First-principles data

| Crystal | Symmetry | System | Method | Remark | Result | experimental value |
|---|---|---|---|---|---|---|
| LaTa3Se6 | P63/mcm | - | r²SCAN+rVV10 | - | incompressibility 73 GPa | - |
| tetragonal CsRu2P2 | No. 139 | - | r²SCAN | - | D_calc 5.74 g cm⁻³; E_compound − E_competing phases -94 meV atom⁻¹; atomisation energy per atom 4.75 eV atom⁻¹; total DOS at the Fermi energy 0.45 per eV per atom | - |
| cubic hafnium disulfide | No. 227 | - | G0W0 from r²SCAN (with r²SCAN's spin-orbit coupling added) | - | smallest direct bandgap in single-shot GW (G₀W₀) with spin–orbit effects 1.68 eV; calculated direct QP gap minus fundamental QP gap (G_0W_0, SOC included) 0.00 eV | - |
| orthorhombic BaHfN2 | No. 33 | - | r²SCAN | - | calculated min. direct gap 2.59 eV | BaHfN2 (P4/nmm): smallest direct gap 2.18 eV (298 K, diffuse reflectance) |
| monoclinic TiWO4 | No. 10 | - | r²SCAN+U | - | total magnetic moment per atom 0.00 μB per atom | - |
| MnTaN2 | Cmcm | (110) surface | r²SCAN+rVV10 | perhaps lowered by a distortion | surface energy per unit area 2.58 J/m^2 | - |
| monoclinic FeCo3B4 | No. 6 | - | r²SCAN | the magnetic order is undecided | maximum on-site magnetic moment 1.67 μB; magnetisation μ0M 0.20 T; absolute spin polarisation at the Fermi level 52 %; energetic preference for ferromagnetism over the lowest-lying alternative ordering 1 meV per magnetic atom | - |
| RbCa2Th2Ti4VO16 | P-1 | - | r²SCAN | - | total magnetic moment per atom 0.00 μB per atom | - |
| hexagonal Hf3TaWSi3N | No. 188 | (11-20) slab | r²SCAN | - | vacuum work function 4.45 eV | - |
| Ti8Ge16O47Te | P1 | (110) surface | r²SCAN | - | surface energy per unit area 0.63 J/m^2 | - |
| kotoite-type cadmium orthoborate | - | carriers: electrons | HSE06 with spin-orbit coupling where it matters, over all directions | - | average electron effective mass 0.39 m_e | - |
| orthorhombic CsYZnTe3 | No. 63 | - | HSE06 | - | calculated band-gap energy 2.11 eV | - |